Calculated properties

Calculations on perovskite SmMnO3 with r2SCAN+U yield a slope of ω(P) for the highest-energy phonon of 4.0 cm-1/GPa, a mode Grüneisen parameter of the highest-frequency phonon of 1.03, a lowest mode gamma of vibrations at 50 cm-1 or higher of -0.99 and an elastic bulk modulus of 159 GPa. As measured, it has a bulk modulus of 149 GPa (orthorhombic perovskite, 300 K, synchrotron powder XRD in diamond anvil cell). With r2SCAN with spin–orbit coupling, we obtain for conduction electrons in BaYF5 (C2/c) a Seebeck coefficient at room temperature and a carrier concentration of 1e+18 cm⁻³ of -723 uV/K, a Seebeck coefficient at room temperature and a carrier concentration of 1e+19 cm⁻³ of -525 uV/K, a Seebeck coefficient at room temperature and a carrier concentration of 1e+20 cm⁻³ of -327 uV/K and a Seebeck coefficient at room temperature and a carrier concentration of 1e+21 cm⁻³ of -133 uV/K. With r2SCAN, we obtain for alpha-MoTe2 a valence band edge slope dE_v/dT at room temperature with fixed lattice parameters of 0.04 meV/K, a zero-point renormalization of the valence band maximum at fixed lattice parameters of 8 meV and a valence band edge shift at room temperature (fixed lattice) of 17 meV. Calculations on SrCaZnAsP (Cmc21) (at 300 kelvin) with r2SCAN yield a phonon thermal conductivity (κph) of 2.7 W/(m·K), a phonon thermal conductivity of the isotopically pure crystal of 2.7 W/(m·K), a polycrystalline lattice thermal conductivity (100 nm grain size) of 1.9 W/(m·K), a lattice contribution to the thermal diffusivity of 1.7 mm²/s, an isochoric heat capacity Cv of 1.62 MJ/(m³ K) and a heat-capacity-weighted mean anharmonic linewidth relative to frequency (%) of 2.1. With r2SCAN, we obtain for ZnSnTeO6 (P321) a root-mean-square displacement of oxygen along the c axis at 298 K of 0.080 Å and an rms displacement of O perpendicular to c at 298 K of 0.075 Å. With r2SCAN and HSE06, we obtain for Gd4Zr3O12 (P1) (remark: signs depend on the cell's orientation) a piezoelectric strain constant d21 of -2.4 pC/N, a piezoelectric strain constant d22 of 0.7 pC/N, a piezoelectric strain constant d23 of 5.1 pC/N, a piezoelectric strain constant d24 of -6.4 pC/N, a piezoelectric strain constant d25 of -3.2 pC/N and a piezoelectric strain constant d26 of -2.3 pC/N. Calculations on RbNiCl3 (P63/mmc) with r2SCAN+U yield a Ni–Cl nearest-neighbor distance of 2.42 Å and a Rb–Cl nearest-neighbor distance of 3.50 Å. Calculations on CuAs2O6 (C2/m) with r2SCAN (remark: without LO-TO splitting) yield a highest optical phonon frequency at Γ of 764 cm-1. Calculations on electrons in SrGeO3 (C2/c) with r2SCAN with spin–orbit coupling yield a Seebeck coefficient at 900 K and a carrier concentration of 1e+18 cm⁻³ of -528 uV/K, a Seebeck coefficient at 900 K and a carrier concentration of 1e+19 cm⁻³ of -332 uV/K and a Seebeck coefficient at 900 K and a carrier concentration of 1e+20 cm⁻³ of -151 uV/K. With r2SCAN, we obtain for CuMg2GaS4 (I-42m) a largest thickness-shear coupling k² of 3.1 %, a maximum e31,f of 0.28 C m⁻² and a highest figure of merit for piezoelectric energy harvesting of 1.2 GPa. With r2SCAN, we obtain for MgAlON (Pca21) a powder SHG coefficient of 1.20 pm/V, a largest nonlinear optical coefficient d with fundamental and second harmonic polarised in the same direction of 2.94 pm/V and a Miller coefficient of 0.078 pm/V. With r2SCAN with spin–orbit coupling, we obtain for holes in the valence band of SrZrF6 (Cmme) a Seebeck coefficient at 900 K and a carrier concentration of 1e+18 cm⁻³ of 847 uV/K, a Seebeck coefficient at 900 K and a carrier concentration of 1e+19 cm⁻³ of 649 uV/K, a Seebeck coefficient at 900 K and a carrier concentration of 1e+20 cm⁻³ of 450 uV/K and a Seebeck coefficient at 900 K and a carrier concentration of 1e+21 cm⁻³ of 255 uV/K. With r2SCAN, we obtain for CaSnTeO6 (P312) a high-frequency edge of the phonon DOS of 719 cm-1, a highest zone-centre LO frequency of 719 cm-1, a first moment of the normalized phonon density of states of 386 cm-1, a TD derived from the average phonon frequency of 740 K, a width of the largest phonon bandgap of 70 cm-1 and a ZPE of 71.8 meV/atom. Calculations on conduction electrons in La5AgSe8 (I-4) with HSE06 with spin–orbit coupling yield a Seebeck coefficient at 600 K and a carrier concentration of 1e+18 cm⁻³ of -538 uV/K, a Seebeck coefficient at 600 K and a carrier concentration of 1e+19 cm⁻³ of -342 uV/K, a Seebeck coefficient at 600 K and a carrier concentration of 1e+20 cm⁻³ of -165 uV/K and a Seebeck coefficient at 600 K and a carrier concentration of 1e+21 cm⁻³ of -84 uV/K. With r2SCAN+rVV10, we obtain for MnIn2Se2S2 (C2) (at 600 kelvin) a κL along a in a single 100 nm grain of 1.4 W/(m·K), an intragrain lattice thermal conductivity along b for a grain size of 100 nm of 1.6 W/(m·K) and a lattice thermal conductivity along the c axis within a single 100 nm grain of 1.4 W/(m·K). With HSE06 with spin–orbit coupling, we obtain for holes in the valence band of Mg2Ga2Se2S3 (P-3m1) a Seebeck coefficient at room temperature and a carrier concentration of 1e+18 cm⁻³ of 606 uV/K, a Seebeck coefficient at room temperature and a carrier concentration of 1e+19 cm⁻³ of 411 uV/K, a Seebeck coefficient at room temperature and a carrier concentration of 1e+20 cm⁻³ of 234 uV/K and a Seebeck coefficient at room temperature and a carrier concentration of 1e+21 cm⁻³ of 66 uV/K.